Simulation summary

Formula, Space group, Method, Volume per atom [Å³/atom], experiment
Ge, Ia-3, MACE-MPA-0 (machine-learned potential), 21.7, "Ge (Fd-3m): volume = 22.63 Å³/atom (298 K, diffraction)"
KAlF4, I-4m2, r2SCAN+rVV10, 14.8, KAlF4 (P4/mbm): volume = 13.06 Å³/atom (diffraction)